Simulation summary

In4SSe3 in Pm, monoclinic, 2D sheet, 2-layer by HSE12 (remark: doubtful) -> ionization energy 6.35 eV
Ag2BiSbSe4 in Imma, I substituting for Se (next to 3 Ag, 1 Bi and 2 Sb), 1 in 16 by HSE -> computed widest gap near the Fermi level 0.626 eV, computed gap between filled and empty levels 0.000 eV
(010)-oriented Cu2O5Y2 surface in C2/m, monoclinic, 3.9 Å thick film by HSE -> computed band gap 0.53 eV
(100)-oriented AgLuTe2 surface in P-42_1m, tetragonal, 3.4 Å thick film by HSE06+BSE (remark: doubtful) -> binding energy of the lowest direct exciton 1.095 eV, energy of the lowest bright exciton 1.080 eV
CoPt in R3m, (11-20) surface, 4.0 Å film by GGA-PBEsol -> net magnetic moment 1.18 μB/atom
(11-20)-oriented GeMoO2 surface in R-3m, rhombohedral, 4.2 Å thick film by r²SCAN+rVV10 (remark: doubtful) -> density of states within about 0.2 eV of the Fermi level 0.372 states/eV per atom
BaSnZnSb2 in Cc, S substituting for Sb (8-fold site), 1 in 12 by GGA-PBEsol (remark: doubtful) -> density of states within about 0.4 eV of the Fermi level 0.232 states/eV per atom
(101)-oriented CuInSn surface in P4_2/mmc, tetragonal, 10.9 Å thick film by r²SCAN -> mean distance to the nearest neighbour 2.712 Å, distance between the film's outermost nuclei 9.340 Å, shortest distance between two atoms 2.675 Å
O2S3Sb2Sr2 in C2/m, monoclinic by AM05 -> computed widest gap near the Fermi level 1.094 eV, computed gap between filled and empty levels 1.094 eV; vs measured: O2S3Sb2Sr2 (P21/c): band gap 2.44 eV (powder, diffuse reflectance)
(110)-oriented GeRh2SiSr surface in P4/nmm, tetragonal, 4.2 Å thick film by r²SCAN -> surface energy 1.12 J/m2
o-MnO3Tm by HSEsol -> largest spin moment on one atom 3.374 μB; vs measured: ordered moment 3.75 μB (for Mn, at 2 K, by neutron diffraction, on a powder)
(10-10)-oriented AuBaMg surface in P-62m, hexagonal, 21.0 Å thick film by r²SCAN -> work function 2.18 eV
AgCNO in Cmcm, orthorhombic, Cr substituting for Ag, 12.5% Cr-doped by HSE06+D3(BJ) -> computed gap between filled and empty levels 0.179 eV, net spin moment of the cell 5 μB, largest spin moment on one atom 3.750 μB
matlockite-type ClGdO, Se substituting for Cl, sublattice concentration 1/8 by GGA-PBEsol -> net spin moment of the cell 57 μB, largest spin moment on one atom 6.857 μB
(100)-oriented Fe2PtTa surface in I-4m2, tetragonal, 5.6 Å thick film by MACE-MPA-0 (machine-learned potential) -> surface energy 2.60 J/m2
ScAu4 in I4/m, (001) surface, 8.1 Å film by GGA-PBEsol -> density of states within about 0.2 eV of the Fermi level 0.547 states/eV per atom
F6FrRu in R-3m, rhombohedral by HISS (remark: doubtful) -> mean electron effective mass 6.73 m_e
SrRhSn in P4/nmm, (100) surface, 6.7 Å film by WC -> density of states within about 0.2 eV of the Fermi level 0.586 states/eV per atom
Au2MgY in P6_3/mmc, hexagonal, Ag substituting for Mg, sublattice concentration 1/8 by r²SCAN -> substitution energy 0.72 eV
LaMgRh4 in F-43m, cubic, neutral Rh vacancy, supercell size: 24 atoms by r²SCAN -> density of states within about 0.4 eV of the Fermi level 0.847 states/eV per atom
(100)-oriented AlCuPd2 surface in I4/mmm, tetragonal, 8.0 Å thick film by MS0 -> work function 4.64 eV
CoGeW in P31m, trigonal, Sb substituting for Ge (9-fold site), sublattice concentration 1/9 by r²SCAN -> lattice constant a 6.029 Å, lattice constant c 3.888 Å, mean distance from the doped site to its 9 nearest neighbours 2.581 Å, change in volume per atom 1.935 %
GeSi5W3 in Fmm2, orthorhombic by rVV10 -> density of states within about 0.4 eV of the Fermi level 0.148 states/eV per atom
C4O4Pb in I4_1/amd, tetragonal, neutral O self-interstitial, 36-atom supercell, elemental reference states by GGA-PBEsol -> formation energy 2.71 eV